First-principles data

monoclinic Ni4SiGe3 (#6) / DFT-PBE / E_form -0.35 eV/atom
Sr2ZrTiO6 (Amm2) / rigid-ion Morse (force field) (remark: doubtful) / atomic volume 13.3 Å³/atom
InGaSb2 (Ima2) / HSEsol (remark: doubtful: it includes the strain energy of another functional's geometry) / energy relative to the ordered R3m structure -2.364 meV atom⁻¹
trigonal In4TeSeS2 (#156) / PET-OMat-S+D3(BJ) (machine-learned potential) / isotropic shear modulus μ (Hill approximation) 14.73 GPa / VRH Young's modulus 37.64 GPa / stiffness matrix element C11 61.91 GPa / stiffness matrix element C12 23.28 GPa / stiffness matrix element C13 14.34 GPa / stiffness matrix element C33 37.07 GPa
hexagonal Ta2VN3 (#174), +0.8% [1-100] uniaxial strain / DFT-PBEsol / atomic volume 10.6 Å³/atom
tetragonal In2PSb (#115) / DFT (LDA) (remark: doubtful) / stiffness matrix element C44 33.11 GPa / isotropic Poisson ratio (VRH) 0.309 / empirically estimated Vickers hardness 3.731 GPa / speed of sound (longitudinal, polycrystalline) 4.047 km s⁻¹ / transverse wave speed c_T in a polycrystalline solid 2.128 km s⁻¹ / Debye characteristic temperature from elastic data 230.3 K
W2Re2S3Se5 (P3m1) / PBE+D3(BJ) / atomic volume 18.6 Å³/atom
EuMg2Bi2 (P-3m1) / DFT-PBEsol / maximum site-projected spin moment 6.635 μB
Ni2CuSn (Ama2), -1.2% biaxial strain in the (001) plane / DFT-PBEsol / length of lattice vector a 4.189 Å / b 9.105 Å / lattice constant c 5.320 Å / D_calc 9.809 g/cc / average nearest-neighbour interatomic distance 2.528 Å / shortest Cu nearest-neighbour distance 2.499 Å
orthorhombic FePtNi2 (#47), +1.6% biaxial strain in (001), no Poisson relaxation / WC / calculated E_g 0.00 eV
Mo2S3Se (P-3m1), P-3m1 order with 20% unlike pairs / r2SCAN+rVV10 (remark: doubtful: it includes the strain energy of another functional's geometry) / E_form -0.97 eV/atom
rhombohedral Ta2NbN3 (#155) / DFT (LDA) / D_calc 13.16 g/cc / average nearest-neighbour interatomic distance 2.198 Å / length of lattice vector a 5.042 Å / lattice constant c 8.545 Å / ⟨d_NN⟩ (Nb site, 6-fold coordination) 2.208 Å
rhombohedral PbZn6S7 (#160) / DFT (r2SCAN) / atomic volume 21.2 Å³/atom
cubic Hf3Co2Ge (#227) / DFT-PBE / atomic volume 16.4 Å³/atom
R8 Ge (R-3) / PET-MAD-S 1.6 (machine-learned potential) / atomic volume 20.9 Å³/atom; vs experimental value: Ge (Fd-3m): volume = 22.63 Å³/atom (298 K, diffraction)
Zn4S3Te (Cm), -1% biaxial strain in the (001) plane / DFT-PBEsol / ΔE vs. the undeformed cell 1.668 meV atom⁻¹ / average in-plane stress (tensile positive) -1.140 GPa
trigonal NbV2O6 (#164) / MACE-MPA-0 (machine-learned potential) / isotropic shear modulus μ (Hill approximation) 75.60 GPa / VRH Young's modulus 203.7 GPa / stiffness matrix element C11 339.5 GPa / stiffness matrix element C12 155.4 GPa / stiffness matrix element C13 183.3 GPa / stiffness matrix element C33 279.8 GPa
orthorhombic HfZrNb2N4 (#25) / SCAN / density of states N(E) averaged over approximately E_F ± 0.2 eV 0.419 states/eV per atom
WMoSe2Te2 (P-6m2) / HSEsol / calculated E_g 0.87 eV
ZrSe2, two-dimensional structure / DFT-PBEsol / softest optical mode frequency at q = 0 (negative if unstable) 103.0 cm⁻¹
tetragonal Pb2HfRuO6 (#123) / DFT (r2SCAN) (remark: doubtful) / density of states N(E) averaged over approximately E_F ± 0.2 eV 0.221 states/eV per atom / spin polarization near E_F -89.02 % / maximum site-projected spin moment 1.181 μB
cubic MnMg2In (#225) / MACE-MPA-0 (machine-learned potential) / atomic volume 20.0 Å³/atom
Ta2O5 (Pmmn) / DFT-PBEsol / D_calc 7.606 g/cc / length of lattice vector a 3.838 Å / b 12.99 Å / lattice constant c 3.869 Å; vs experimental value: Ta2O5 (phase not stated): density = 8.2 g/cm³ (given as specific gravity)
CaGa2P2 (P63/mmc), at 1 GPa / DFT (LDA) (remark: without LO-TO splitting) / ω_max(Γ) 334 cm⁻¹
K2Cd3Ga3 (R3m) / DFT-PBEsol (remark: doubtful) / average nearest-neighbour interatomic distance 3.069 Å / lattice constant c 25.03 Å
β-quartz SiO2 / PBE+D3 / E_form -2.75 eV/atom; vs experimental value: SiO2 (alpha quartz, P3121): formation enthalpy = -910.7 kJ/mol (single crystal, 298.15 K)
monoclinic CsCu3S2 (#12) / PET-OMat-S (machine-learned potential) (remark: without LO-TO splitting) / ω_max(Γ) 312 cm⁻¹
trigonal GeBiSb3Te7 (#156), -0.8% [1-100] uniaxial strain / DFT (LDA) (remark: doubtful: the gap is so narrow that the bands may be crossed or inverted) / calculated minimum vertical band gap 0.136 eV
L12 TiPt3 (#221) / DFT (r2SCAN) (remark: without LO-TO splitting) / ω_max(Γ) 173 cm⁻¹
tetragonal Nb2CN (#129), +4.5% uniaxial deformation along [001], cell otherwise fixed / PET-MAD-S 1.6 (machine-learned potential) / ΔE vs. the undeformed cell 29.90 meV atom⁻¹ / uniaxial tensile stress (negative in compression) 17.07 GPa
tetragonal Ru7Co (#123), +1.6% uniaxial deformation along [001], cell otherwise fixed / DFT-PBEsol / average nearest-neighbour interatomic distance 2.617 Å / shortest Ru nearest-neighbour distance 2.596 Å / d_max from Ru to its first coordination shell 2.681 Å
tetragonal ScGaN2 (#123), -2.4% [100] uniaxial strain / DFT (r2SCAN) / ΔE vs. the undeformed cell 7.973 meV atom⁻¹ / uniaxial tensile stress (negative in compression) -10.10 GPa